Cd1 S3 Zn2 (I-4m2), +2.25% biaxial strain in the (001) plane by DFT (LDA) → mean atomic volume 20.8 Å³/atom
Zr2NbC2 (C2/c) by PBEsol+DMFT → calculated energy gap 0.00 eV
C6 Si3 Ta2 Ti1 (P3m1) by r2SCAN+SOC → mean atomic volume 12.1 Å³/atom
Ag1 Au1 F8 Na2 (Fmmm) by PET-MAD-S 1.6 (machine-learned potential) → ΔEf -1.91 eV atom⁻¹
Fe1 Hf1 In1 Ir1 (F-43m), +1.2% biaxial strain in the (110) plane by DFT-HSE06 → E(ε) − E(0) 5.788 meV/atom, average in-plane normal stress (+ tensile, − compressive) 4.716 GPa
Ge5 S1 Se3 Te1 (R3m) by HSE12 → calculated Eg (direct) 0.647 eV
Ca1 Ga2 O7 Sb2 (R32) by DFT-PBEsol → frequency of the lowest Γ-point optical mode (negative values denote imaginary frequencies) -48.59 1/cm, orientationally averaged electronic relative permittivity εr,∞ 3.921, n∞ (orientational average) 1.980, birefringence Δn (ne − no) -0.171
La2Pt4ZnAg3 (C222) by DFT-PBEsol → frequency of the lowest Γ-point optical mode (negative values denote imaginary frequencies) 36.71 1/cm
Au2 Hg1 Pt1 (Cmm2) by DFT-HSE06 → mean atomic volume 17.7 Å³/atom
O2 S1 Tb2 (P-3m1) by DFT-r2SCAN → mean atomic volume 16.6 Å³/atom
Br2 Ca1 Hg1 (R-3m), on the lattice of CaHgI2 by r2SCANh → calculated energy gap 4.30 eV
Cs2 F6 Pb1 (P-3m1), at 3 GPa by PET-MAD-S 1.6 (machine-learned potential) → mean atomic volume 18.1 Å³/atom
Al2 Ti5 (C2/m), at 12 GPa by DFT-HSE06 → frequency of the lowest Γ-point optical mode (negative values denote imaginary frequencies) 183.4 1/cm
Ca1 O3 Ti1 (Imma) by GW (G0W0 from r2SCAN) → calculated energy gap 3.88 eV; vs lab value: Ca1 O3 Ti1 (orthorhombic, Pnma): band gap 3.6 eV
O6 Pb1 Ta2 (P4/mmm), +2.25% uniaxial strain along [001] by DFT-r2SCAN → unit-cell parameter a 3.923 angstrom, unit-cell parameter c 8.190 angstrom, density 8.764 g cm⁻³, nearest-neighbor distance averaged over all atoms 2.067 angstrom, shortest Pb nearest-neighbour distance 2.774 angstrom, longest Pb–neighbour distance in the first coordination sphere 2.778 angstrom
Ag1 Au3 Cs1 P2 Rb1 (Cm) by PET-OMat-S (machine-learned potential) → ΔEf -0.41 eV atom⁻¹
Ti2VC2Si (P63mc) by DFT-r2SCAN → calculated energy gap 0.00 eV
Ga2Al2PSb3 (P3m1) by DFT-r2SCAN (remark: doubtful: the gap is so narrow that the bands may be inverted) → hole conductivity effective mass (directional harmonic mean) 0.166 m₀
YCuSnS3 (Ama2) by DFT-r2SCAN → bulk modulus B 43 GPa
Rb1 S2 Sc1 (P-3m1) by DFT-PBEsol (remark: without LO-TO splitting) → ω_max(Γ) 329 1/cm
Pd5 Sn1 (R32) by DFT-PBEsol → c33 291.8 GPa, c44 40.52 GPa, νH 0.374, longitudinal acoustic velocity (polycrystalline average) 4.673 km s⁻¹, polycrystalline shear wave velocity 2.098 km s⁻¹, elastic Debye temperature θD 283.8 K
C4 Ta3 Zr1 (Cmmm) by DFT-r2SCAN → mean atomic volume 11.5 Å³/atom
La4 S2 Se1 Te3 (Pm) by PET-OMat-S+D3(BJ) (machine-learned potential) → polycrystalline shear modulus in the Voigt-Reuss-Hill approximation 15.65 GPa, E_VRH 39.56 GPa, maximum zone-centre vibrational frequency of the computational cell 207.6 1/cm, enthalpy of mixing ΔH_mix from the R-3m end members La2Te2S and La2Se2S 3.707 meV/atom, νH 0.264
Hg1 Mg7 O8 (Pmmm) by DFT-PBEsol → frequency of the lowest Γ-point optical mode (negative values denote imaginary frequencies) 79.13 1/cm, orientationally averaged electronic relative permittivity εr,∞ 3.842, κl,avg (300 K) 5.549 W/(m K), mean κ_lat of the monoisotopic crystal at T = 300 K 5.651 W/(m K), n∞ (orientational average) 1.960
B1 TaC, +4.5% uniaxial strain along [110] by DFT-HSE06 → density of states N(E) averaged over approximately EF ± 0.2 eV 0.259 states/eV per atom, Fermi-surface average of vF 11.43 10⁵ m/s, σ (uniaxial, tension positive) 22.05 GPa
As2 B1 Ti6 (P-62m) by MACE-MPA-0 (machine-learned potential) → c44 106.6 GPa, νH 0.279, longitudinal acoustic velocity (polycrystalline average) 7.137 km s⁻¹, polycrystalline shear wave velocity 3.954 km s⁻¹, elastic Debye temperature θD 533.4 K
Ge1 Mg2 O4 (Fd-3m), -3% uniaxial strain along [001] by vdW-DF2 → mean atomic volume 10.6 Å³/atom; vs lab value: unstrained Ge1 Mg2 O4 (Fd-3m): volume 10.01 Å³/atom (diffraction)
zinc-blende ZnO by GW (G0W0 from r2SCAN) → calculated Eg (direct) 2.312 eV; vs lab value: band gap 3.27 eV (zinc blende)
Al4 In3 P7 (R3m), +3.6% uniaxial strain along [1-100] by DFT-PBEsol (remark: without LO-TO splitting) → ω_max(Γ) 455 1/cm
Ag3 Pt4 (I4/mmm) by DFT-r2SCAN → calculated energy gap 0.00 eV
Co1 P4 Ru3 Y2 (C222), +2% biaxial strain in the (001) plane, other dimensions held by vdW-DF3-opt2 → density of states N(E) averaged over approximately EF ± 0.2 eV 0.580 states/eV per atom
As1 In1 O4 (I41/a) by DFT-HSE06 → frequency of the lowest Γ-point optical mode (negative values denote imaginary frequencies) 110.7 1/cm